| formula | symmetry | system | functional | computed band gap [eV] | lab value |
|---|---|---|---|---|---|
| Li2AlGaI8 | C2 | - | HSE06 hybrid DFT | 3.8 | - |
| SnSiSSe₃ | P3m1 | with the lattice vectors of SnGeSSe₃ | HSE06+D3(BJ) | 1.2 | - |
| Hf6NiGe2 | P-62m | -0.5% uniaxial strain along [0001] | HSE06 hybrid DFT | 0.0 | - |
| TiGeTe | P4/nmm | - | MS-PBEl | 0.0 | - |
| COS | R3m | under 3 GPa | HSE06+D3 | 5.6 | - |
| wurtzite ZnO | P6₃mc | under biaxial strain of +0.8% in the (101̄0) plane | HSE06 hybrid DFT | 2.3 | unstrained ZnO (P63mc): band gap 3.2 eV (300 K) |
| Lu₃Al | Pm3̄m | with the lattice vectors of La₃Al | HSE06 hybrid DFT | 0.0 | - |
| NiAuAg₂ | R3m | - | PBEsol+DMFT | 0.0 | - |
| CsLi₂N | P1 | - | DD-RSH-CAM | 1.6 | - |
| tetragonal LaVO₄ | - | uniaxial ε_[001] = +3%, ε⊥ = 0 | SCAN0 | 5.5 | unstrained LaVO4 (monoclinic monazite, P21/c): band gap 3.5 eV (powder) |
| CaCdZn₅Se₇ | R3m | - | HSE06 hybrid DFT | 2.1 | - |
| Sc₃GaAlN₅ | R3m | uniaxial ε_[0001] = +3%, ε⊥ = 0 | HSE06 hybrid DFT | 3.2 | - |
| CaMg2Ag2 | I4/mmm | -1% biaxial strain in the (100) plane | r2SCAN meta-GGA | 0.0 | - |
| YBiO₂I₂ | P4mm | under biaxial strain of +1% in the (001) plane | HSE06+D3(BJ) | 2.7 | - |
| Ga₂Al₄P₃Bi₃ | P4̄m2 | with the lattice vectors of Ga₂Al₄P₃Sb₃ | HSE06 hybrid DFT | 0.6 | - |
| TiIrRhIn | I4̄m2 | under biaxial strain of -1% in the (001) plane | PBEsol+DMFT | 0.0 | - |
| Ti₂Zr₂BiSb | Cmcm | - | optB86b-vdW | 0.0 | - |
| InRuAs | P6̄2m | with the lattice vectors of MgRuAs | HSE06 hybrid DFT | 0.0 | - |
| Hg₃NI₃ | Pm | - | HISS+SOC | 1.0 | - |
| MgPd₃Pt₂ | P3̄m1 | with the lattice vectors of MgPd₃Ag₂ | LDA (VWN) | 0.0 | - |
| Cu2HgSnTe4 | I-42m | +0.75% shear strain between [110] and [001] | HSEsol | 0.3 | - |
| Ta₂NbSi | Ama2 | under biaxial strain of +1% in the (010) plane | r2SCAN meta-GGA | 0.0 | - |
| Sc₃HfZn₄ | P4/mmm | - | r2SCAN+SOC | 0.0 | - |
| CoNiCuAl₃ | P3m1 | under biaxial strain of +0.8% in the (112̄0) plane | HSE06 hybrid DFT | 0.0 | - |
| Ag₂ZrCl₆ | R3̄ | - | DFT-LDA | 2.4 | - |
| Sc₃NiAu₂ | P4/mmm | - | MS0 | 0.0 | - |
| Sr₅MgS₆ | C2/m | - | M06 | 4.4 | - |
| TaAlCu4 | F-43m | - | DFT-LDA | 0.0 | - |
| RbCsO | F-43m | - | MVS | 2.2 | - |
| LaCuSnS₃ | P2₁/m | +2% (001) biaxial strain, out-of-plane dimension fixed | HSE06 hybrid DFT | 2.0 | - |
| SrNi₂Zn₃ | P6/mmm | - | HSE06 hybrid DFT | 0.0 | - |
| MgZn3O4 | Pmmm | - | r2SCAN meta-GGA | 2.0 | MgZn3O4 (alloy, P63mc): band gap 3.83 eV (film, optical absorption) |